DFT results

We ran hybrid DFT (HSE06) on Y2O2(CO3) (Cmcm) and found that its theoretical least direct gap is 6.01 eV, its density is 4.63 g/cm³ and its energy above competing phases is 30 meV/atom.
We ran hybrid DFT (HSE06) on RhAsS (P213) and found that its theoretical least direct gap is 2.25 eV.
When RbLiNiF6 (F-43m) is calculated with r2SCAN+U, the theoretical least direct gap is 2.40 eV.
We ran hybrid DFT (HSE06) on K2PtO3 (C2/m, monoclinic) and found that its theoretical least direct gap is 2.66 eV.
When Ca6La6O3(BO3)8 (P-62m) is calculated with hybrid DFT (HSE06), the theoretical least direct gap is 6.13 eV.
When Ga4SbAsP2 (I-4, tetragonal) is calculated with hybrid DFT (HSE06), the theoretical least direct gap is 1.47 eV, the density is 4.87 g/cm³ and the energy above competing phases is 34 meV/atom.
When Na2Ag2Br3Cl (P4/mmm, tetragonal) is calculated with hybrid DFT (HSE06), the theoretical least direct gap is 4.06 eV.
When Mg2Al2Se5 (P-3m1, trigonal) is calculated with hybrid DFT (HSE06), the theoretical least direct gap is 2.06 eV.
When Rb3H2(OH) (Cmc21, orthorhombic) is calculated with hybrid DFT (HSE06), the theoretical least direct gap is 4.71 eV.
When Rb2CrSe2 (Ibam) is calculated with hybrid DFT (HSE06), the theoretical least direct gap is 2.15 eV.
We ran hybrid DFT (HSE06) on lead magnesium niobate (P-3m1, trigonal) and found that its theoretical least direct gap is 3.69 eV. As measured, Pb3MgNb2O9 (alloy, Pm-3m) has a band gap of 3.41 eV (spectroscopic ellipsometry).
We ran hybrid DFT (HSE06) on barium azide (P21/m, monoclinic) and found that its theoretical least direct gap is 5.09 eV.